Formula, Symmetry, Functional, Cell volume per atom [A^3/atom], experiment
tetragonal AuAlBr4, No. 112, DFT-r2SCAN, 33.0, -
Li2Hg3PbBi4, P4mm, r²SCAN+rVV10, 26.3, -
orthorhombic RbKAu2I4, No. 23, r²SCAN+rVV10, 39.0, -
HgWO4, P2/c, r²SCAN+rVV10, 12.9, "HgWO4 (C2/c): volume = 13.47 Å³/atom (295 K, diffraction)"